DFT results

hauerite (MnS<sub>2</sub>) by PBE0 -> atomic volume 19.0 Å³ per atom; vs experiment: volume 18.76 Å³/atom (diffraction)
KCN in Pmmn by LDA -> atomic volume 20.3 Å³ per atom
AlSb by PET-OMATPES (a learned potential that was trained on r2SCAN), at its own relaxed structure and not DFT's -> atomic volume 29.5 Å³ per atom; vs experiment: volume 28.86 Å³/atom (diffraction)
Ru<sub>2</sub>VGe in Fm-3m by r2SCAN+D4 -> atomic volume 13.3 Å³ per atom
rutile CrO2 in P42/mnm by revPBE+D3 -> atomic volume 9.5 Å³ per atom; vs experiment: volume 9.50 Å³/atom (diffraction)
hexagonal Pd<sub>2</sub>Si by LAK -> atomic volume 14.8 Å³ per atom; vs experiment: volume 13.94 Å³/atom (diffraction)
Cu2MnAl Heusler alloy in Fm-3m by RPBE -> atomic volume 13.5 Å³ per atom; vs experiment: volume 13.17 Å³/atom (diffraction)
Th3P4-type La<sub>3</sub>S<sub>4</sub> by revPBE -> atomic volume 24.4 Å³ per atom; vs experiment: volume 23.76 Å³/atom (diffraction)